First-principles data

[revPBE0] AlO in I4/mmm: theoretical smallest direct gap = 5.078 eV
[r2SCAN] tetragonal Zn₄HgTe₄S in I4̄, tetragonal: mean electronic relative permittivity = 8.298, long-wavelength refractive index (mean over directions) = 2.881
[rev-vdW-DF2] tetragonal AlNbHf₂ in P4/mmm, tetragonal: formation energy = -0.2 eV/atom
[SevenNet-0 (machine-learned potential)] Sr2CaAg3 in P4/mmm: lowest optical phonon at the zone centre (negative if imaginary) = 39.90 cm⁻¹
[mBEEF] tetragonal SnGaLiS₄ in I4̄, tetragonal: hole mass (harmonic mean over directions) = 0.792 m_e
[HSE06] rhombohedral In₃Sc₄N₇ in R3m, rhombohedral: volume = 12 Å³/atom
[PBEsol] tetragonal Li₂MgSiTe₄ in I4̄2m, tetragonal, -2% uniaxial strain along [100]: lowest optical phonon at the zone centre (negative if imaginary) = 40.90 cm⁻¹, mean electronic relative permittivity = 6.501, long-wavelength refractive index (mean over directions) = 2.550
[LDA] RbFeF6 in R-3m (remark: doubtful): mean electron effective mass = 5.87 m_e
[r2SCAN] scheelite-type ScVO4 in I41/a, -0.75% biaxial strain in the (001) plane: energy relative to the unstrained cell = 1.328 meV/atom, mean in-plane stress, positive in tension = -2.751 GPa
[M11-L] SrCuAgGeSSe3 in P1: theoretical smallest direct gap = 0.892 eV
[DD-r2SCANH+SOC] tetragonal SnSrN₂ in I4̄2d, tetragonal: theoretical band gap = 2.6 eV
[r2SCAN] tetragonal Pd₇Ti in I4/mmm, tetragonal, +2.4% biaxial strain in the (100) plane, other dimensions held: density of states within about 0.2 eV of the Fermi level = 0.811 states/eV per atom, energy relative to the unstrained cell = 19.39 meV/atom, mean in-plane stress, positive in tension = 8.228 GPa
[rev-vdW-DF2] tetragonal Al₂CuAgSe₄ in I4̄, tetragonal: formation energy = -0.6 eV/atom
[MS-PBEl] Heusler GaMnCo₂ in Fm3̄m, cubic, +4.5% uniaxial strain along [111]: theoretical band gap = 0.0 eV; vs measured: unstrained GaMnCo2 (Fm-3m): band gap 0 eV (a metal, no gap)
[PET-OMat-S (machine-learned potential)] monoclinic Au₅Rh₃Ti₄ in C2/m, monoclinic: volume = 16 Å³/atom
[r2SCAN+rVV10] HfSeTe in P3m1, at 4.5 GPa: lattice constant a = 3.763 Å, lattice constant c = 6.154 Å, density = 8.471 g/cm³, mean distance to the nearest neighbour = 2.706 Å, shortest distance from Hf to its first shell of neighbours = 2.636 Å, longest distance from Hf to its first shell of neighbours = 2.846 Å